First-principles data

Mg2ZnF6 (space group P42/mnm), temperature: 300 | Boltzmann equation in PET-MAD, on a structure that the potential relaxed and DFT didn't | average lattice thermal conductivity at 300 K from the Boltzmann transport equation with a machine-learned potential 9.00 W/mK | lattice thermal conductivity along the most conductive direction at 300 K from the Boltzmann transport equation with a machine-learned potential 10.41 W/mK | smallest principal value of the MLIP-based BTE lattice thermal conductivity tensor at 300 K 8.30 W/mK | κ_L anisotropy (max/min) at 300 K from the phonon BTE with an ML potential 1.25 | average isotopically pure lattice thermal conductivity at 300 K (BTE, machine-learning potential) 9.12 W/mK | avg. phonon linewidth/frequency (300 K, BTE, ML potential) 1.89 %
AlSi2C2N (space group P63mc), temperature: 300 | Boltzmann equation in PET-MAD, on a structure that the potential relaxed and DFT didn't | average lattice thermal conductivity at 300 K from the Boltzmann transport equation with a machine-learned potential 267.64 W/mK | lattice thermal conductivity along the most conductive direction at 300 K from the Boltzmann transport equation with a machine-learned potential 300.20 W/mK | smallest principal value of the MLIP-based BTE lattice thermal conductivity tensor at 300 K 202.53 W/mK | κ_L anisotropy (max/min) at 300 K from the phonon BTE with an ML potential 1.48 | average isotopically pure lattice thermal conductivity at 300 K (BTE, machine-learning potential) 279.12 W/mK | avg. phonon linewidth/frequency (300 K, BTE, ML potential) 0.19 %
Al2GeTe (space group P-4m2), temperature: 300 | Boltzmann equation in PET-MAD, on a structure that the potential relaxed and DFT didn't | average lattice thermal conductivity at 300 K from the Boltzmann transport equation with a machine-learned potential 31.21 W/mK | lattice thermal conductivity along the most conductive direction at 300 K from the Boltzmann transport equation with a machine-learned potential 31.50 W/mK | smallest principal value of the MLIP-based BTE lattice thermal conductivity tensor at 300 K 30.64 W/mK | κ_L anisotropy (max/min) at 300 K from the phonon BTE with an ML potential 1.03 | average isotopically pure lattice thermal conductivity at 300 K (BTE, machine-learning potential) 33.56 W/mK | avg. phonon linewidth/frequency (300 K, BTE, ML potential) 0.56 %
AlCrF6 (space group R-3), temperature: 300 | Boltzmann equation in PET-OMat, on a structure that the potential relaxed and DFT didn't (remark: without scattering by spins) | average lattice thermal conductivity at 300 K from the Boltzmann transport equation with a machine-learned potential 10.45 W/mK | lattice thermal conductivity along the most conductive direction at 300 K from the Boltzmann transport equation with a machine-learned potential 13.41 W/mK | smallest principal value of the MLIP-based BTE lattice thermal conductivity tensor at 300 K 8.96 W/mK | κ_L anisotropy (max/min) at 300 K from the phonon BTE with an ML potential 1.50 | average isotopically pure lattice thermal conductivity at 300 K (BTE, machine-learning potential) 10.45 W/mK | BTE-calculated a-axis lattice thermal conductivity κ_L at T = 300 K using a machine learning potential (MLP) 8.96 W/mK
NaGaSb4 (space group Pnma), temperature: 300 | Boltzmann equation in PET-MAD, on a structure that the potential relaxed and DFT didn't | average lattice thermal conductivity at 300 K from the Boltzmann transport equation with a machine-learned potential 0.87 W/mK | lattice thermal conductivity along the most conductive direction at 300 K from the Boltzmann transport equation with a machine-learned potential 1.65 W/mK | smallest principal value of the MLIP-based BTE lattice thermal conductivity tensor at 300 K 0.48 W/mK | κ_L anisotropy (max/min) at 300 K from the phonon BTE with an ML potential 3.44 | average isotopically pure lattice thermal conductivity at 300 K (BTE, machine-learning potential) 0.87 W/mK | avg. phonon linewidth/frequency (300 K, BTE, ML potential) 3.40 %
LiCuO2 (space group C2/m), temperature: 300 | Boltzmann equation in PET-MAD, on a structure that the potential relaxed and DFT didn't | average lattice thermal conductivity at 300 K from the Boltzmann transport equation with a machine-learned potential 13.34 W/mK | lattice thermal conductivity along the most conductive direction at 300 K from the Boltzmann transport equation with a machine-learned potential 29.52 W/mK | smallest principal value of the MLIP-based BTE lattice thermal conductivity tensor at 300 K 4.24 W/mK | κ_L anisotropy (max/min) at 300 K from the phonon BTE with an ML potential 6.97 | average isotopically pure lattice thermal conductivity at 300 K (BTE, machine-learning potential) 13.46 W/mK | avg. phonon linewidth/frequency (300 K, BTE, ML potential) 3.91 %
KCaBr3 (potassium calcium bromide) (space group Pnma), temperature: 300 | Boltzmann equation in PET-MAD, on a structure that the potential relaxed and DFT didn't | average lattice thermal conductivity at 300 K from the Boltzmann transport equation with a machine-learned potential 0.64 W/mK | lattice thermal conductivity along the most conductive direction at 300 K from the Boltzmann transport equation with a machine-learned potential 0.70 W/mK | smallest principal value of the MLIP-based BTE lattice thermal conductivity tensor at 300 K 0.56 W/mK | κ_L anisotropy (max/min) at 300 K from the phonon BTE with an ML potential 1.24 | average isotopically pure lattice thermal conductivity at 300 K (BTE, machine-learning potential) 0.64 W/mK | avg. phonon linewidth/frequency (300 K, BTE, ML potential) 7.20 %
Sc2Si2O7 (scandium pyrosilicate) (space group C2/m), temperature: 300 | Boltzmann equation in PET-MAD, on a structure that the potential relaxed and DFT didn't | average lattice thermal conductivity at 300 K from the Boltzmann transport equation with a machine-learned potential 10.10 W/mK | lattice thermal conductivity along the most conductive direction at 300 K from the Boltzmann transport equation with a machine-learned potential 11.04 W/mK | smallest principal value of the MLIP-based BTE lattice thermal conductivity tensor at 300 K 9.11 W/mK | κ_L anisotropy (max/min) at 300 K from the phonon BTE with an ML potential 1.21 | average isotopically pure lattice thermal conductivity at 300 K (BTE, machine-learning potential) 10.12 W/mK | avg. phonon linewidth/frequency (300 K, BTE, ML potential) 1.87 %; vs measured: thermal conductivity 9.3 W/(m K) (polycrystal, 295 K, steady-state thermoreflectance)
BaMg2Ga2N4 (space group C2/m), temperature: 300 | Boltzmann equation in PET-MAD, on a structure that the potential relaxed and DFT didn't | average lattice thermal conductivity at 300 K from the Boltzmann transport equation with a machine-learned potential 8.08 W/mK | lattice thermal conductivity along the most conductive direction at 300 K from the Boltzmann transport equation with a machine-learned potential 11.36 W/mK | smallest principal value of the MLIP-based BTE lattice thermal conductivity tensor at 300 K 5.67 W/mK | κ_L anisotropy (max/min) at 300 K from the phonon BTE with an ML potential 2.00 | average isotopically pure lattice thermal conductivity at 300 K (BTE, machine-learning potential) 8.22 W/mK | avg. phonon linewidth/frequency (300 K, BTE, ML potential) 1.50 %
MgHfSe2 (space group P63/mmc), temperature: 300 | Boltzmann equation in PET-MAD, on a structure that the potential relaxed and DFT didn't | average lattice thermal conductivity at 300 K from the Boltzmann transport equation with a machine-learned potential 12.00 W/mK | lattice thermal conductivity along the most conductive direction at 300 K from the Boltzmann transport equation with a machine-learned potential 12.46 W/mK | smallest principal value of the MLIP-based BTE lattice thermal conductivity tensor at 300 K 11.78 W/mK | κ_L anisotropy (max/min) at 300 K from the phonon BTE with an ML potential 1.06 | average isotopically pure lattice thermal conductivity at 300 K (BTE, machine-learning potential) 12.66 W/mK | avg. phonon linewidth/frequency (300 K, BTE, ML potential) 0.60 %
YMgIn3SnN6 (space group P21), temperature: 300, grain: 50 | Boltzmann equation in PET-MAD, on a structure that the potential relaxed and DFT didn't | average lattice thermal conductivity at 300 K from the Boltzmann transport equation with a machine-learned potential 25.39 W/mK | lattice thermal conductivity along the most conductive direction at 300 K from the Boltzmann transport equation with a machine-learned potential 28.06 W/mK | smallest principal value of the MLIP-based BTE lattice thermal conductivity tensor at 300 K 21.36 W/mK | κ_L anisotropy (max/min) at 300 K from the phonon BTE with an ML potential 1.31 | average isotopically pure lattice thermal conductivity at 300 K (BTE, machine-learning potential) 25.84 W/mK | avg. phonon linewidth/frequency (300 K, BTE, ML potential) 0.40 %
LiCu5V2S8 (space group P-42m), temperature: 300 | Boltzmann equation in PET-MAD, on a structure that the potential relaxed and DFT didn't | average lattice thermal conductivity at 300 K from the Boltzmann transport equation with a machine-learned potential 6.91 W/mK | lattice thermal conductivity along the most conductive direction at 300 K from the Boltzmann transport equation with a machine-learned potential 8.98 W/mK | smallest principal value of the MLIP-based BTE lattice thermal conductivity tensor at 300 K 2.79 W/mK | κ_L anisotropy (max/min) at 300 K from the phonon BTE with an ML potential 3.22 | average isotopically pure lattice thermal conductivity at 300 K (BTE, machine-learning potential) 6.96 W/mK | avg. phonon linewidth/frequency (300 K, BTE, ML potential) 1.93 %
Ru3IrSb6As3Te3 (space group R3), temperature: 300, grain: 50 | Boltzmann equation in PET-MAD, on a structure that the potential relaxed and DFT didn't | average lattice thermal conductivity at 300 K from the Boltzmann transport equation with a machine-learned potential 9.81 W/mK | lattice thermal conductivity along the most conductive direction at 300 K from the Boltzmann transport equation with a machine-learned potential 10.26 W/mK | smallest principal value of the MLIP-based BTE lattice thermal conductivity tensor at 300 K 9.59 W/mK | κ_L anisotropy (max/min) at 300 K from the phonon BTE with an ML potential 1.07 | average isotopically pure lattice thermal conductivity at 300 K (BTE, machine-learning potential) 9.98 W/mK | avg. phonon linewidth/frequency (300 K, BTE, ML potential) 0.32 %
Cs2Li2SnO4 (space group P-1), temperature: 300 | Boltzmann equation in PET-MAD, on a structure that the potential relaxed and DFT didn't | average lattice thermal conductivity at 300 K from the Boltzmann transport equation with a machine-learned potential 0.78 W/mK | lattice thermal conductivity along the most conductive direction at 300 K from the Boltzmann transport equation with a machine-learned potential 0.90 W/mK | smallest principal value of the MLIP-based BTE lattice thermal conductivity tensor at 300 K 0.63 W/mK | κ_L anisotropy (max/min) at 300 K from the phonon BTE with an ML potential 1.42 | average isotopically pure lattice thermal conductivity at 300 K (BTE, machine-learning potential) 0.78 W/mK | avg. phonon linewidth/frequency (300 K, BTE, ML potential) 5.80 %
BaPbS3 (space group Pnma), temperature: 300 | Boltzmann equation in PET-MAD, on a structure that the potential relaxed and DFT didn't | average lattice thermal conductivity at 300 K from the Boltzmann transport equation with a machine-learned potential 1.73 W/mK | lattice thermal conductivity along the most conductive direction at 300 K from the Boltzmann transport equation with a machine-learned potential 2.45 W/mK | smallest principal value of the MLIP-based BTE lattice thermal conductivity tensor at 300 K 1.37 W/mK | κ_L anisotropy (max/min) at 300 K from the phonon BTE with an ML potential 1.79 | average isotopically pure lattice thermal conductivity at 300 K (BTE, machine-learning potential) 1.74 W/mK | avg. phonon linewidth/frequency (300 K, BTE, ML potential) 2.90 %
TlPb3Cu2GaSiO8 (space group P-1), temperature: 300 | Boltzmann equation in PET-MAD, on a structure that the potential relaxed and DFT didn't | average lattice thermal conductivity at 300 K from the Boltzmann transport equation with a machine-learned potential 0.52 W/mK | lattice thermal conductivity along the most conductive direction at 300 K from the Boltzmann transport equation with a machine-learned potential 0.70 W/mK | smallest principal value of the MLIP-based BTE lattice thermal conductivity tensor at 300 K 0.35 W/mK | κ_L anisotropy (max/min) at 300 K from the phonon BTE with an ML potential 2.00 | average isotopically pure lattice thermal conductivity at 300 K (BTE, machine-learning potential) 0.52 W/mK | avg. phonon linewidth/frequency (300 K, BTE, ML potential) 5.13 %
ZnPd3O7 (space group C2/m), temperature: 300 | Boltzmann equation in PET-MAD, on a structure that the potential relaxed and DFT didn't | average lattice thermal conductivity at 300 K from the Boltzmann transport equation with a machine-learned potential 17.20 W/mK | lattice thermal conductivity along the most conductive direction at 300 K from the Boltzmann transport equation with a machine-learned potential 26.79 W/mK | smallest principal value of the MLIP-based BTE lattice thermal conductivity tensor at 300 K 4.78 W/mK | κ_L anisotropy (max/min) at 300 K from the phonon BTE with an ML potential 5.60 | average isotopically pure lattice thermal conductivity at 300 K (BTE, machine-learning potential) 17.83 W/mK | avg. phonon linewidth/frequency (300 K, BTE, ML potential) 1.00 %
FeOF (iron(III) oxyfluoride) (space group P-6m2), temperature: 300, grain: 50 | Boltzmann equation in PET-OMat, on a structure that the potential relaxed and DFT didn't | average lattice thermal conductivity at 300 K from the Boltzmann transport equation with a machine-learned potential 15.23 W/mK | lattice thermal conductivity along the most conductive direction at 300 K from the Boltzmann transport equation with a machine-learned potential 22.74 W/mK | smallest principal value of the MLIP-based BTE lattice thermal conductivity tensor at 300 K 11.48 W/mK | κ_L anisotropy (max/min) at 300 K from the phonon BTE with an ML potential 1.98 | average isotopically pure lattice thermal conductivity at 300 K (BTE, machine-learning potential) 15.26 W/mK | avg. phonon linewidth/frequency (300 K, BTE, ML potential) 2.72 %
ZnBeS2 (space group P-4m2), temperature: 300 | Boltzmann equation in PET-MAD, on a structure that the potential relaxed and DFT didn't | average lattice thermal conductivity at 300 K from the Boltzmann transport equation with a machine-learned potential 30.44 W/mK | lattice thermal conductivity along the most conductive direction at 300 K from the Boltzmann transport equation with a machine-learned potential 34.69 W/mK | smallest principal value of the MLIP-based BTE lattice thermal conductivity tensor at 300 K 21.93 W/mK | κ_L anisotropy (max/min) at 300 K from the phonon BTE with an ML potential 1.58 | average isotopically pure lattice thermal conductivity at 300 K (BTE, machine-learning potential) 33.65 W/mK | avg. phonon linewidth/frequency (300 K, BTE, ML potential) 0.56 %
AgNdTe2 (space group P3m1), temperature: 300 | Boltzmann equation in PET-OMat, on a structure that the potential relaxed and DFT didn't | average lattice thermal conductivity at 300 K from the Boltzmann transport equation with a machine-learned potential 0.94 W/mK | lattice thermal conductivity along the most conductive direction at 300 K from the Boltzmann transport equation with a machine-learned potential 1.08 W/mK | smallest principal value of the MLIP-based BTE lattice thermal conductivity tensor at 300 K 0.67 W/mK | κ_L anisotropy (max/min) at 300 K from the phonon BTE with an ML potential 1.62 | average isotopically pure lattice thermal conductivity at 300 K (BTE, machine-learning potential) 0.94 W/mK | avg. phonon linewidth/frequency (300 K, BTE, ML potential) 5.62 %
Co2Al4O9 (space group C2/m), temperature: 300 | Boltzmann equation in PET-MAD, on a structure that the potential relaxed and DFT didn't | average lattice thermal conductivity at 300 K from the Boltzmann transport equation with a machine-learned potential 42.60 W/mK | lattice thermal conductivity along the most conductive direction at 300 K from the Boltzmann transport equation with a machine-learned potential 51.37 W/mK | smallest principal value of the MLIP-based BTE lattice thermal conductivity tensor at 300 K 32.40 W/mK | κ_L anisotropy (max/min) at 300 K from the phonon BTE with an ML potential 1.59 | average isotopically pure lattice thermal conductivity at 300 K (BTE, machine-learning potential) 42.66 W/mK | avg. phonon linewidth/frequency (300 K, BTE, ML potential) 0.47 %
Al2SiO5 (space group R32), temperature: 300 | Boltzmann equation in PET-MAD, on a structure that the potential relaxed and DFT didn't | average lattice thermal conductivity at 300 K from the Boltzmann transport equation with a machine-learned potential 21.08 W/mK | lattice thermal conductivity along the most conductive direction at 300 K from the Boltzmann transport equation with a machine-learned potential 21.32 W/mK | smallest principal value of the MLIP-based BTE lattice thermal conductivity tensor at 300 K 20.59 W/mK | κ_L anisotropy (max/min) at 300 K from the phonon BTE with an ML potential 1.04 | average isotopically pure lattice thermal conductivity at 300 K (BTE, machine-learning potential) 21.13 W/mK | avg. phonon linewidth/frequency (300 K, BTE, ML potential) 0.83 %; vs measured: Al2SiO5 (sillimanite, Pnma): thermal conductivity 9.11 W/(m K) (298 K)
GaAlB2O6 (space group R-3), temperature: 300 | Boltzmann equation in PET-MAD, on a structure that the potential relaxed and DFT didn't | average lattice thermal conductivity at 300 K from the Boltzmann transport equation with a machine-learned potential 18.18 W/mK | lattice thermal conductivity along the most conductive direction at 300 K from the Boltzmann transport equation with a machine-learned potential 18.33 W/mK | smallest principal value of the MLIP-based BTE lattice thermal conductivity tensor at 300 K 17.87 W/mK | κ_L anisotropy (max/min) at 300 K from the phonon BTE with an ML potential 1.03 | average isotopically pure lattice thermal conductivity at 300 K (BTE, machine-learning potential) 18.52 W/mK | avg. phonon linewidth/frequency (300 K, BTE, ML potential) 0.90 %
MgTa2O6 (magnesium ditantalate) (space group P42/mnm), temperature: 300 | Boltzmann equation in PET-OMAD, on a structure that the potential relaxed and DFT didn't | average lattice thermal conductivity at 300 K from the Boltzmann transport equation with a machine-learned potential 7.60 W/mK | average isotopically pure lattice thermal conductivity at 300 K (BTE, machine-learning potential) 7.62 W/mK | avg. phonon linewidth/frequency (300 K, BTE, ML potential) 2.54 % | coherence fraction κ_C/κ_L at 300 K (MLIP, BTE) 6.29 % | proportion of heat-carrying phonon scattering due to 4-phonon interactions at 300 K (Peierls-Boltzmann equation, machine-learning force field) 8.6 % | MFP below which phonons contribute 50% of κ_lat at 300 K (ML potential, BTE) 28.9 nm
LiScMg2Sn2 (space group P-4m2), temperature: 300, grain: 50 | Boltzmann equation in PET-MAD, on a structure that the potential relaxed and DFT didn't | average lattice thermal conductivity at 300 K from the Boltzmann transport equation with a machine-learned potential 6.21 W/mK | lattice thermal conductivity along the most conductive direction at 300 K from the Boltzmann transport equation with a machine-learned potential 6.28 W/mK | smallest principal value of the MLIP-based BTE lattice thermal conductivity tensor at 300 K 6.08 W/mK | κ_L anisotropy (max/min) at 300 K from the phonon BTE with an ML potential 1.03 | average isotopically pure lattice thermal conductivity at 300 K (BTE, machine-learning potential) 6.39 W/mK | avg. phonon linewidth/frequency (300 K, BTE, ML potential) 1.36 %
YAuO2 (space group P63/mmc), temperature: 300 | Boltzmann equation in PET-MAD, on a structure that the potential relaxed and DFT didn't | average lattice thermal conductivity at 300 K from the Boltzmann transport equation with a machine-learned potential 14.59 W/mK | lattice thermal conductivity along the most conductive direction at 300 K from the Boltzmann transport equation with a machine-learned potential 18.50 W/mK | smallest principal value of the MLIP-based BTE lattice thermal conductivity tensor at 300 K 12.63 W/mK | κ_L anisotropy (max/min) at 300 K from the phonon BTE with an ML potential 1.46 | average isotopically pure lattice thermal conductivity at 300 K (BTE, machine-learning potential) 14.60 W/mK | avg. phonon linewidth/frequency (300 K, BTE, ML potential) 1.70 %
Sr2CdSb2 (space group Cmc21), temperature: 300 | Boltzmann equation in PET-MAD, on a structure that the potential relaxed and DFT didn't | average lattice thermal conductivity at 300 K from the Boltzmann transport equation with a machine-learned potential 1.01 W/mK | lattice thermal conductivity along the most conductive direction at 300 K from the Boltzmann transport equation with a machine-learned potential 1.37 W/mK | smallest principal value of the MLIP-based BTE lattice thermal conductivity tensor at 300 K 0.74 W/mK | κ_L anisotropy (max/min) at 300 K from the phonon BTE with an ML potential 1.84 | average isotopically pure lattice thermal conductivity at 300 K (BTE, machine-learning potential) 1.02 W/mK | avg. phonon linewidth/frequency (300 K, BTE, ML potential) 3.06 %
NaLiCuAsSe2S2 (space group C2), temperature: 300 | Boltzmann equation in PET-MAD, on a structure that the potential relaxed and DFT didn't | average lattice thermal conductivity at 300 K from the Boltzmann transport equation with a machine-learned potential 1.50 W/mK | lattice thermal conductivity along the most conductive direction at 300 K from the Boltzmann transport equation with a machine-learned potential 1.87 W/mK | smallest principal value of the MLIP-based BTE lattice thermal conductivity tensor at 300 K 1.20 W/mK | κ_L anisotropy (max/min) at 300 K from the phonon BTE with an ML potential 1.56 | average isotopically pure lattice thermal conductivity at 300 K (BTE, machine-learning potential) 1.51 W/mK | avg. phonon linewidth/frequency (300 K, BTE, ML potential) 4.43 %
ZnAl2GeN4 (space group I-42m), temperature: 300 | Boltzmann equation in PET-MAD, on a structure that the potential relaxed and DFT didn't | average lattice thermal conductivity at 300 K from the Boltzmann transport equation with a machine-learned potential 81.23 W/mK | lattice thermal conductivity along the most conductive direction at 300 K from the Boltzmann transport equation with a machine-learned potential 85.35 W/mK | smallest principal value of the MLIP-based BTE lattice thermal conductivity tensor at 300 K 72.99 W/mK | κ_L anisotropy (max/min) at 300 K from the phonon BTE with an ML potential 1.17 | average isotopically pure lattice thermal conductivity at 300 K (BTE, machine-learning potential) 89.46 W/mK | avg. phonon linewidth/frequency (300 K, BTE, ML potential) 0.41 %
BN (boron nitride) (space group F-43m), temperature: 300 | Boltzmann equation in PET-MAD, on a structure that the potential relaxed and DFT didn't | average lattice thermal conductivity at 300 K from the Boltzmann transport equation with a machine-learned potential 845.27 W/mK | lattice thermal conductivity along the most conductive direction at 300 K from the Boltzmann transport equation with a machine-learned potential 845.27 W/mK | smallest principal value of the MLIP-based BTE lattice thermal conductivity tensor at 300 K 845.27 W/mK | κ_L anisotropy (max/min) at 300 K from the phonon BTE with an ML potential 1.00 | average isotopically pure lattice thermal conductivity at 300 K (BTE, machine-learning potential) 1683.89 W/mK | avg. phonon linewidth/frequency (300 K, BTE, ML potential) 0.04 %; vs measured: thermal conductivity 6 W/(cm K) (cubic, polycrystal)
NiO2 (nickel(IV) oxide) (space group Fd-3m), temperature: 300 | Boltzmann equation in PET-MAD, on a structure that the potential relaxed and DFT didn't | average lattice thermal conductivity at 300 K from the Boltzmann transport equation with a machine-learned potential 97.39 W/mK | lattice thermal conductivity along the most conductive direction at 300 K from the Boltzmann transport equation with a machine-learned potential 97.39 W/mK | smallest principal value of the MLIP-based BTE lattice thermal conductivity tensor at 300 K 97.39 W/mK | κ_L anisotropy (max/min) at 300 K from the phonon BTE with an ML potential 1.00 | average isotopically pure lattice thermal conductivity at 300 K (BTE, machine-learning potential) 108.22 W/mK | avg. phonon linewidth/frequency (300 K, BTE, ML potential) 0.18 %
LiAlSiTe4 (space group P222), temperature: 300 | Boltzmann equation in PET-MAD, on a structure that the potential relaxed and DFT didn't | average lattice thermal conductivity at 300 K from the Boltzmann transport equation with a machine-learned potential 5.92 W/mK | lattice thermal conductivity along the most conductive direction at 300 K from the Boltzmann transport equation with a machine-learned potential 8.35 W/mK | smallest principal value of the MLIP-based BTE lattice thermal conductivity tensor at 300 K 1.52 W/mK | κ_L anisotropy (max/min) at 300 K from the phonon BTE with an ML potential 5.50 | average isotopically pure lattice thermal conductivity at 300 K (BTE, machine-learning potential) 6.16 W/mK | avg. phonon linewidth/frequency (300 K, BTE, ML potential) 0.80 %